| Crystal | Symmetry | Case | Functional | Remark | Result | experiment |
|---|---|---|---|---|---|---|
| TiTa2Al4 | I4/mmm | - | PBEsol | - | average volume per atom 16.8 A^3/atom | - |
| Au₂ZnSiS₄ | I4̄2m, tetragonal | - | r2SCAN | - | calculated band gap E_g 0.77 eV | - |
| beta-Ga₂O₃ | - | - | PBEsol | - | minimum optical phonon frequency ω_min at the Γ point (imaginary modes negative) 106.0 1/cm; lattice thermal conductivity at 300 K, averaged over x, y and z 16.17 W/(m·K); orientation-averaged phonon thermal conductivity at 300 K for isotopically pure material 16.32 W/(m·K) | thermal conductivity 0.2 W/(cm K) (β) |
| TaN | P-62m | at 8 GPa | r2SCAN+SOC | - | average volume per atom 11.1 A^3/atom | TaN (P-62m) at ambient pressure: volume 11.34 Å³/atom (diffraction) |
| Ti-Hf-Nb-In compound Ti₆HfNb₂In₃ | Cmmm, orthorhombic | - | mBEEF | - | heat of formation -0.17 eV/atom | - |
| cesium lithium rhodium chloride (CsLi₂RhCl₆) | R3̄, rhombohedral | 6 GPa | HSE06 | - | average volume per atom 22.4 A^3/atom | - |
| lead tin mercury selenide (Pb₂Sn₂HgSe₅) | Cm, monoclinic | - | r2SCANh | - | average volume per atom 28.5 A^3/atom | - |
| BaGe₂F₆ | Immm, orthorhombic | - | r2SCAN+rVV10 | - | average volume per atom 16.3 A^3/atom | - |
| NaCaClBr₂ | Cmcm, orthorhombic | - | PET-OMat-S (machine-learned potential) | - | average volume per atom 28.9 A^3/atom | - |
| L12 PtCu₃ | - | under uniaxial strain of +3% in the [110] direction, other dimensions fixed | PBEsol | without LO-TO splitting | highest Γ-point phonon frequency 228 1/cm | - |
| Cs₄TlI₄Cl | I4, tetragonal | +0.8% [100] uniaxial strain | PBEsol | without LO-TO splitting | highest Γ-point phonon frequency 110 1/cm | - |
| zinc nickel hydride (ZnNiH₃) | Pm3̄m, cubic | - | HSE06 | - | calculated band gap E_g 0.00 eV | - |
| ZrSiC₂ | P6₃mc, hexagonal | under biaxial strain of -2.25% in the (0001) plane, other dimensions fixed | PET-OMat-S (machine-learned potential) | - | E(ε) − E(0) 15.46 meV/atom; direction-averaged in-plane stress σ_ip (positive for tension) -8.504 GPa | - |
| hafnium oxide (Hf₂O) | P4₂/mnm, tetragonal | - | HSE06 | - | DOS near E_F (about ±0.2 eV) 0.309 states/eV per atom | - |
| BaSrSn | F-43m | - | PBEsol | - | heat of formation -0.59 eV/atom | - |
| Ta₂NiIrPt₂Zn₂ | C222, orthorhombic | (001) biaxial strain, ε = -1.6% | CHGNet 0.3.0 (machine-learned potential) | - | E(ε) − E(0) 3.848 meV/atom; direction-averaged in-plane stress σ_ip (positive for tension) -2.261 GPa | - |
| yttrium germanide (YGe₂) | P6/mmm, hexagonal | - | r2SCAN | without LO-TO splitting | highest Γ-point phonon frequency 200 1/cm | - |
| CdInSbS | R3m, rhombohedral | - | PET-OMAD-S+D3(BJ) (machine-learned potential) | - | average volume per atom 28.7 A^3/atom | - |
| Au-Ag compound Au₃Ag | Pmm2, orthorhombic | - | LDA | - | DOS near E_F (about ±0.2 eV) 0.324 states/eV per atom; average electron speed at the Fermi level 10.94 10⁵ m/s | - |
| InGaSSe2 | R3m | - | r2SCAN | - | harmonic average of the effective mass of holes over crystal directions 0.549 m0 | - |
| H4SnNCl3 | R3 | at 3 GPa | HSE06+D3 | - | calculated band gap E_g 1.42 eV | - |
| gallium aluminum nitride (GaAl₂N₃) | P6₃mc, hexagonal | (0001) biaxial strain, ε = +1% | r2SCAN | - | perpendicular strain ε_⊥ along the (0001) normal -0.509 % | - |
| L12 Fe₃Ge | - | (001) biaxial strain, ε = -0.8% | r2SCAN | - | DOS near E_F (about ±0.2 eV) 0.395 states/eV per atom; average electron speed at the Fermi level 5.272 10⁵ m/s; near-E_F spin polarization 8.20 %; largest atomic spin magnetic moment 2.739 μB; E(ε) − E(0) 0.976 meV/atom; direction-averaged in-plane stress σ_ip (positive for tension) -1.506 GPa | unstrained Fe3Ge (Pm-3m): ordered moment 2.2 μB (for Fe, by magnetisation measurements) |
| YTiB4 | P6/mmm | - | r2SCAN | - | volumetric mass density 4.901 g/cc; nearest-neighbor distance averaged over all atoms 2.056 Å; cell length a 3.132 Å; lattice parameter c 7.180 Å; average distance from the Ti site to its 12 nearest neighbors 2.400 Å | - |
| Mg-Ti-Cu-Zn compound MgTiCuZn | F4̄3m, cubic | - | SevenNet-l3i5 (machine-learned potential) | - | Hill-averaged shear modulus G_H 38.53 GPa; Hill Young's modulus E_H 101.1 GPa; elastic tensor component C11 122.4 GPa; elastic tensor component C12 72.94 GPa; elastic tensor component C44 51.86 GPa; Poisson's ratio (Voigt–Reuss–Hill average) 0.312 | - |
| Sr-Pt-Cu compound Sr₂PtCu₃ | R3̄m, rhombohedral | - | HSE06 | - | average volume per atom 19.8 A^3/atom | - |
| ordered Ba₀.₅Sr₀.₅O₂ | Cmmm, orthorhombic | under biaxial strain of +1% in the (100) plane, other dimensions fixed | PBEsol | - | E(ε) − E(0) 1.334 meV/atom; direction-averaged in-plane stress σ_ip (positive for tension) 1.809 GPa | - |
| Pb2ZrTaO6 | R3m | - | r2SCAN | - | minimum optical phonon frequency ω_min at the Γ point (imaginary modes negative) -48.06 1/cm | - |
| ordered Si₀.₅Sn₀.₅ | Pmma, orthorhombic | (001) biaxial strain, ε = +2.4% | HSE06 | - | average volume per atom 27.6 A^3/atom | - |
| ordered MoAs₀.₂₅P₁.₇₅ | P3m1, trigonal | - | PBEsol | - | heat of formation -0.51 eV/atom | - |
| Ta3Ti2 | I4/mmm | - | PBEsol | - | elastic tensor component C33 193.5 GPa; elastic tensor component C44 32.90 GPa; isotropically averaged Drude plasma energy 6.356 eV; ω_p (basal plane) 6.758 eV; ħω_p,c 5.465 eV; product of resistivity and electron mean free path, averaged over directions 4.788 10⁻¹⁶ Ω m² | - |
| B2 ZrRu | Pm3̄m, cubic | - | rSCAN | - | DOS near E_F (about ±0.4 eV) 0.320 states/eV per atom | - |